Calculated properties

Crystal; Symmetry; System; Method; Cell volume per atom [Å³ per atom]; observed
ScRh2NiB; P4/mmm; +3% biaxial strain in the (110) plane; PBEsol; 13; -
KNbO3; R-3; -; r2SCAN; 15; KNbO3 (P4mm): volume = 12.98 Å³/atom (diffraction)